Calculated properties

CuFeCoSnGe (Pmma), spins 90° spiral by DFT-LDA (remark: doubtful) => relative energy ΔE (FM start = 0) 4.872 meV per Fe atom
ordered Mg₀.₂₅Zn₀.₇₅O (Pmc2₁, #26) by r2SCAN+D4 => harmonic average of the effective mass of holes over crystal directions 0.880 m_e
ordered Mg₂Sn₀.₂₅Si₀.₇₅O₄ (Pm, #6) by GGA-PBEsol => energy at which optical absorption first reaches 10 per micrometre 4.116 eV, reflectivity at 589 nm 8.556 %, index of refraction at 589 nm 1.827, absorption index k at 589 nm 0.000, index of refraction at 193 nm 2.071, absorption index k at 193 nm 0.189
C6H16B2Cl4N2 (P-1) by PBE0 => calculated energy gap 8.21 eV
CuAl3In2Se8 (P-4) by GW (G0W0 from HSE06) => calculated energy gap 1.76 eV
MgIn₂SeSTe₂ (Cm, #8) by MACE-MPA-0+D3(BJ) (machine-learned potential) => cell volume per atom 30.9 Å3/atom
ordered Hf₀.₅Ti₁.₅N (P4mm, #99), +1.5% uniaxial strain along [001] by r²SCAN => average strain perpendicular to the loading direction -0.377 %
Zr₂TiS₄Se₂ (P3m1, #156), +3% uniaxial strain along [11-20] by rev-vdW-DF2 => cell volume per atom 22.5 Å3/atom
MnFe₅CoGe (P2/m, #10), P2/m order with 29% unlike pairs by r²SCAN (remark: doubtful) => cell volume per atom 11.9 Å3/atom
As₂SSe₂ (R3̄m, #166), +1.2% uniaxial strain along [11-20] by r2SCAN+D3(BJ) => effective mass of electrons 0.15 m_e
Pt₂Pd₅ (C2/m, #12), +2% biaxial strain in the (001) plane by EAM (force field) => strain energy per atom 8.385 meV atom⁻¹, average of the two in-plane principal stresses (tension taken as positive) 4.309 GPa
Mn₂FeGaN (P4/mmm, #123) by rMS-RPBEl => near-Fermi-level density of states (DOS, window half-width ≈ 0.2 eV) 0.695 states/eV per atom, spin polarization near the Fermi level -59.88 %, maximum atom-resolved spin moment 3.121 μB
Cs₂BaGe₂Te₄ (C2/m, #12), on the lattice of Cs2BaSn2Te4 by HSE => average nearest-neighbor distance ⟨dNN⟩ 3.085 Å, average Ge-site bond length (5 nearest neighbors) 3.075 Å
Zr2IrRh3 (R-3m) by AM05 (remark: doubtful: it includes the strain energy of another functional's geometry) => enthalpy of formation -0.63 eV atom⁻¹
4H-ZnS, -1% uniaxial strain along [1-100] by HLE16 => calculated energy gap 3.62 eV; vs expt.: unstrained ZnS (4H, P63mc): band gap = 3.85 eV
Nb3Ru5Co4 (Pmmm) by r2SCAN+rVV10 => cell volume per atom 13.2 Å3/atom
Pb3Zn2S2Te3 (Cm) by PET-OMAD-S (machine-learned potential) => isotropic shear modulus μ (Hill approximation) 9.73 GPa, Young's modulus E in the Hill approximation 25.17 GPa, Poisson's ratio from the Hill-averaged bulk and shear moduli 0.293, vL (polycrystal) 2.227 km/s, S-wave velocity of the polycrystalline material 1.205 km/s, Debye temperature from elastic wave velocities 129.3 K
Ba₂Ag₄CuGe₃ (P4̄m2, #115), +0.5% biaxial strain in the (001) plane by optB86b-vdW => calculated energy gap 0.00 eV
C₂₀H₁₄F₄O₄ (P1̄, #2), at 1 GPa by r2SCAN+D3(BJ) (remark: without LO-TO splitting) => top zone-centre optical mode 3261 cm^-1
CrPt₅P (P4/mmm, #123), spins up-up-down by LDA (VWN) => calculated energy gap 0.00 eV
HfWO₄ (P4/nmm, #129), -1% biaxial strain in the (001) plane by GGA-PBEsol => cell volume per atom 10.0 Å3/atom
TiPtSe₄ (P3̄m1, #164) by GFN1-xTB (tight binding) (remark: doubtful: it relaxed to a cell whose proportions differ from the given one's by over 8%) => cell volume per atom 18.9 Å3/atom
Ba₂YAuO₆ (Fm3̄m, #225) by HISS => calculated energy gap 4.25 eV
Sr₂Zn₂As₃ (C2/m, #12), -2.4% biaxial strain in the (001) plane by r²SCAN => cell volume per atom 23.3 Å3/atom; vs expt.: unstrained Sr2Zn2As3 (C2/m): volume = 23.86 Å³/atom (173 K, diffraction)